At the PW91 level, alpha-MgH₂ (at 4 GPa) shows a computed bandgap energy of 3.8 eV.
Experiment gives Ga4PAs3 (alloy, F-43m) a band gap of 1.72 eV (film, photoluminescence). According to PBE0@PBE, Ga4PAs3 (Amm2) (+1.5% biaxial strain in the (001) plane) has a computed bandgap energy of 2.0 eV.
In the lab, SnS0.8Se0.2 (alloy, orthorhombic, Pnma) shows a smallest direct gap of 1.2 eV (film, UV-Vis transmission). At the PBE level, Sn₅S₄Se (No. 71) (biaxial ε∥ = -1%, (001) plane) shows a computed bandgap energy of 0.0 eV.
In the lab, BaZr0.5Sn0.5O3 (alloy, Pm-3m) shows a band gap of 4.2 eV (UV-vis diffuse reflectance at room temperature). According to HSE06, Ba₂SnZrO₆ (No. 123) has a computed bandgap energy of 3.8 eV.
According to HSE06, InAl₂P₃ (No. 156) (biaxial ε∥ = -3.6%, (0001) plane) has a computed bandgap energy of 1.5 eV.
In the lab, GaP (P63mc) shows a band gap of 2.19 eV (nanostructure, film, 10 K, photoluminescence excitation). According to GW (G₀W₀@PBE), wurtzite GaP (No. 186) has a computed bandgap energy of 1.9 eV.
At the HSE06@PBE level, BaAl₂ZrO₆ (No. 121) shows a computed bandgap energy of 4.7 eV.
According to PBE+D3(BJ), Ta₂W₂SSe₇ (No. 156) has a computed bandgap energy of 0.0 eV.